Simulation summary

PBEsol predicts that a (11-20) slab of AuAg3 (space group R-3m) (slab thickness = 5.8 Å) (remark: doubtful) has a density of states within about 0.2 eV of the Fermi level of 0.408 states/eV per atom.
PBEsol gives a (11-20) slab of NaAuSe (space group P63/mmc) (slab thickness = 4.4 Å) a calculated band gap of 0.48 eV.
In experiments on bulk In3PAs2 (alloy, F-43m), the band gap is 0.7 eV (0 K, transmission edge and photoluminescence). HSE06+D3(BJ) predicts that a (11-20) slab of In3PAs2 (space group P3m1) (slab thickness = 8.6 Å) has a calculated band gap of 1.56 eV.
As measured, Zr (α (hcp), P63/mmc) has a mean surface energy of 1.9 J/m². MEAM (force field) gives a (111) slab of face-centered cubic zirconium (slab thickness = 10.3 Å) a surface energy of 2.06 J/m².
PBEsol+D3(BJ)-ATM gives ordered Ge0.75Si0.25 (space group R3m) a volume of 21.5 Å³ per atom.
PBEsol gives ordered Sn0.25Ge0.5Si0.25O2 (space group Imm2) an elastic Debye temperature of 704.1 K.
PET-OMat-S (machine-learned potential) predicts that Ce2TeI2 (space group R-3m) (remark: doubtful: it includes the strain energy of another functional's geometry) has an energy of formation of -1.40 eV per atom.
r²SCAN gives a (100) slab of ordered W0.5Mo0.5 (space group C2/m) (slab thickness = 4.4 Å) a density of states within about 0.2 eV of the Fermi level of 0.960 states/eV per atom.